compound, symmetry, system, theory, remark, result, expt.
cubic LaAlO3, #221, -, AM05, -, volume 10.7 A^3/atom, volume 11.08 Å³/atom (diffraction)
Co2Cu3, #166, "biaxial ε_∥ = -3%, (0001) plane", PBEsol, -, relative change in the (0001) interplanar spacing 1.926 %, -
HfZrSn2Se8, -, "sheet, uniaxial strain of +2.4% in the sheet plane, transverse to the shortest primitive vector", MACE-MPA-0 (machine-learned potential), -, lowest optical-branch frequency at the BZ center (negative for an imaginary mode) 32.43 cm-1, -
SnPtS4, #156, -2.4% uniaxial strain parallel to [11-20], GW (G0W0@LDA), -, computed band gap 1.21 eV, -
GaAlP2, #156, -, SCAN, -, volume 20.3 A^3/atom, -
Sb2O3, #43, -, PBE+D3(BJ), -, density ρ 4.826 g cm⁻³; average nearest-neighbour interatomic distance 1.983 Å; a 9.609 Å; b 18.40 Å; c-axis lattice parameter 4.539 Å; average of the 3 shortest interatomic distances from the Sb site 1.992 Å, Sb2O3 (phase not stated): density 5.76 g/cm³
PbZnSSe, #160, -, MACE-MPA-0 (machine-learned potential), doubtful: it relaxed to a cell whose proportions differ from the given one's by over 8%, C11 45.18 GPa; C12 48.02 GPa; C13 5.08 GPa; C33 18.95 GPa; C44 -17.47 GPa, -
MnFe2Pt3Ni6, Pmm2, +2.4% biaxial strain in the (100) plane, AM05, -, net spin moment 1.18 μ_B/atom, -
CdHgSe2, #160, "biaxial ε_∥ = -1%, (0001) plane", LDA, -, volume 27.7 A^3/atom, -
AgLiClBr, #156, "biaxial ε_∥ = +1%, (10-10) plane", PET-OMAD-S (machine-learned potential), -, strain energy E_s 0.325 meV per atom; average of the two in-plane principal stresses (tension taken as positive) 0.230 GPa, -
SiSn, #51, -, rVV10, -, computed band gap 0.00 eV, -
D022 NbAl3, -, under an applied pressure of 6 GPa, LDA, -, electronic DOS in a window of about ±0.2 eV centered on the Fermi energy 0.121 states/eV per atom, -